- Na4IF3 [Pm-3m]: GGA-PBEsol (remark: doubtful: the cell and its end members may not have kept one structure) energy of mixing from NaI and NaF in the Fm-3m structure 346.5 meV/atom
- antiperovskite Rb3AuO [Pm-3m]: PBE0@PBE calculated smallest direct gap 2.206 eV
- Li3Ga2 [R-3m]: GGA-PBEsol resistivity at 300 K 11.6 μΩ cm
- δ-AuSn, biaxial ε∥ = -0.8%, (11-20) plane: GGA-PBEsol resistivity at 300 K 11.1 μΩ cm [experiment: unstrained AuSn (P63/mmc): resistivity 8 μΩ cm (298 K)]
- shandite-type Ni3Sn2S2, uniaxial [0001] strain of +2.4%: GGA-PBEsol resistivity from phonons at 300 K (in the basal plane) 40.84 μΩ cm, resistivity from phonons at 300 K (along c) 84.14 μΩ cm, electron-phonon coupling constant λ 0.477, electrons' mean free path at 300 K 4.965 nm [experiment: unstrained Ni3Sn2S2 (R-3m): resistivity 40 μΩ cm (polycrystal, 98% dense, 300 K, Linseis LSR3-800)]
- fluorite-type SrCl2 [Fm-3m], at 1.5 GPa: LDA bulk modulus 51 GPa [experiment: SrCl2 (Fm-3m) at ambient pressure: bulk modulus 36.2 GPa]
- zinc blende boron phosphide [F-43m]: GGA-PBE hole mass (harmonic mean over directions) 0.282 m_e
- WTa3 [P4/mmm]: EAM (force field) volume 17.4 Å³/atom
- L12 HfIr3: r²SCAN lowest optical phonon at the zone centre (negative if imaginary) 132.0 cm⁻¹, electron-phonon coupling constant λ 0.352, electrons' mean free path at 300 K 9.930 nm
- c-boron nitride, biaxial ε∥ = -1%, (001) plane: PBEsol on HSE06 bands+SOC electron mobility at 300 K (mean over directions) 1324 cm²/(V s), electron mobility at 300 K (in the strained plane, on average) 1139 cm²/(V s), electron mobility at 300 K (normal to the strained plane) 1694 cm²/(V s), hole mobility at 300 K (mean over directions) 503.8 cm²/(V s), hole mobility at 300 K (in the strained plane, on average) 478.0 cm²/(V s), hole mobility at 300 K (normal to the strained plane) 555.4 cm²/(V s) [experiment: BN (zincblende, F-43m): electron mobility 200 cm²/(V s) (n-type, highest achieved, donor density 6e16 cm-3); unstrained BN (cubic, F-43m): hole mobility 500 cm²/(V s) (300 K)]
- cubic diamond (carbon): RPBE calculated band gap 4.08 eV [experiment: band gap 5.5 eV (diamond, 298 K)]
- Ti3NbC4 [Pm-3m]: GGA-PBEsol bulk modulus 284 GPa